Calculated properties

1. Sc2Al2Ge2C (I4/mmm): r²SCAN volume 16.1 A^3/atom
2. Rb3Sm2AcTe6 (#12): r2SCAN+rVV10 volume 39.6 A^3/atom
3. FeScF6 (#148): r2SCAN+U volume 14.0 A^3/atom
4. Y4BiN3 (P63/mmc): r²SCAN volume 17.8 A^3/atom
5. BaRh2Ga2 (#139): r²SCAN volume 20.7 A^3/atom
6. C6H20CuN4O6 (#2): r2SCAN+rVV10 volume 8.0 A^3/atom [lab value: volume 8.40 Å³/atom (167 K, diffraction)]
7. Na3Sc2ZrO6 (#12): r²SCAN volume 11.9 A^3/atom
8. Ti7MoN8 (#225): r²SCAN volume 9.5 A^3/atom
9. ScZrRh6 (#194): r²SCAN volume 15.0 A^3/atom
10. TbNi4B (#191): r²SCAN volume 12.1 A^3/atom
11. CaYPt (#189): r²SCAN volume 25.7 A^3/atom
12. Ba12Ag6In (#204): r²SCAN volume 42.5 A^3/atom
13. BaCa3Ir (P63/mmc): r²SCAN volume 38.3 A^3/atom
14. VCr2Mn (#216): r²SCAN volume 13.1 A^3/atom
15. CsV3[BP2O8(OH)2]2·2H2O (#12): r2SCAN+U volume 10.4 A^3/atom
16. GdLuV2O8 (#119): r²SCAN volume 13.2 A^3/atom